Formula & Space group & lab value & Theory & Remark & Result \\
\hline
Nb2CAs MAX phase & P63/mmc & - & LAK & without LO-TO splitting & highest optical phonon frequency at Γ 582 1/cm \\
hexagonal Mn5Si3 & - & volume = 12.38 Å³/atom (diffraction) & PET-OMat (a learned potential that was trained on PBE), at its own relaxed structure and not DFT's & - & volume 11.7 Å³ per atom \\
defect chalcopyrite HgIn2Se4 & - & a = 5.764, c = 11.8 Å & PBEsol & - & a-axis length 5.847 Å; c 11.539 Å \\
ilmenite NaBiO3 & - & - & r2SCAN, corrected for spin-orbit coupling & - & enthalpy of formation -1.19 eV atom⁻¹ \\
spinel ZnCr2O4 & - & highest zone-centre phonon = 688 cm⁻¹ (cubic spinel, single crystal, 300 K, Raman scattering) & PBEsol, harmonic, on the crystal relaxed again in that & without LO-TO splitting & highest optical phonon frequency at Γ 668 1/cm \\
cubic Ni2SiO4 & Fd-3m & formation enthalpy = -1390 kJ/mol (powder, 298.15 K) & PBE & - & enthalpy of formation -1.50 eV atom⁻¹ \\
wurtzite CdS & - & volume = 25.12 Å³/atom (diffraction) & LDA & - & volume 23.9 Å³ per atom \\
Ta4AlC3 MAX phase & - & volume = 12.64 Å³/atom (293 K, diffraction) & OFR2 & - & volume 12.7 Å³ per atom \\